We ran r2SCAN on CsC7Bi3 (Pc) and found that its ΔE_f is -0.07 eV/atom. When CuGaCOCl4 (#2) is calculated with r2SCAN+rVV10, the ΔE_f is -1.05 eV/atom. We ran r2SCAN on Zr2AsO2 (#164) and found that its ΔE_f is -2.56 eV/atom. When Sc3RuBr4 (#62) is calculated with r2SCAN, the ΔE_f is -1.48 eV/atom. When TiSiP (#129) is calculated with r2SCAN, the ΔE_f is -0.70 eV/atom. When LiAgZnGeO4 (#7) is calculated with HSE06, the ΔE_f is -1.50 eV/atom. We ran HSE06 on Ag2BiO4 (#88) and found that its ΔE_f is -0.24 eV/atom. We ran r2SCAN+rVV10 on ZrBr3 (P63/mcm) and found that its ΔE_f is -1.58 eV/atom. Experiment gives ZrBr3 (P63/mcm) a formation enthalpy of -636 kJ/mol (hexagonal, 298 K). When spinel silicon nitride is calculated with r2SCAN, the ΔE_f is -1.12 eV/atom. When Si3N4 (Fd-3m) is measured, the formation enthalpy is -776 kJ/mol (powder, oxide melt drop solution calorimetry). We ran r2SCAN+rVV10 on Na2ZnSiSe3S (#1) and found that its ΔE_f is -0.98 eV/atom. We ran r2SCANh on Lu2Ni2O7 (#227) and found that its ΔE_f is -2.29 eV/atom. When lutetium oxysulfide (#164) is calculated with r2SCAN+rVV10, the ΔE_f is -3.52 eV/atom. When LaErPt4 (#216) is calculated with PBEsol, the ΔE_f is -1.08 eV/atom. When As2O5 (C2/c) is calculated with r2SCAN+rVV10, the ΔE_f is -1.24 eV/atom. Measurements on As2O5 (amorphous) find a formation enthalpy of -925 kJ/mol (298.15 K). When Sr16YHf7O32 (#6) is calculated with PBE0, the ΔE_f is -3.21 eV/atom. We ran r2SCAN on Be2PoTe (#115) and found that its ΔE_f is -0.29 eV/atom. We ran r2SCAN+rVV10 on SrFe2OS2 (#59) and found that its ΔE_f is -1.50 eV/atom. We ran r2SCAN+rVV10 on AcO (#216) and found that its ΔE_f is -2.84 eV/atom. When Cu2HgSnTe3Se (Cm) is calculated with r2SCAN+rVV10, the ΔE_f is -0.20 eV/atom. We ran r2SCAN+rVV10 on Cs3Ga13As10 (#148) (without spin polarization) and found that its ΔE_f is -0.39 eV/atom. When AgMgCl3 (#148) is calculated with r2SCAN+rVV10, the ΔE_f is -1.59 eV/atom. We ran r2SCAN+rVV10 on barium orthotitanate (#139) and found that its ΔE_f is -3.36 eV/atom. Experiment gives Ba2TiO4 (monoclinic, P21/c) a formation enthalpy of -2233.4 kJ/mol (298 K). When Cs4SnS4 (#218) is calculated with r2SCAN+rVV10, the ΔE_f is -1.29 eV/atom. When Ba3ScHfZrO8F (#74) is calculated with HSE06, the ΔE_f is -3.50 eV/atom.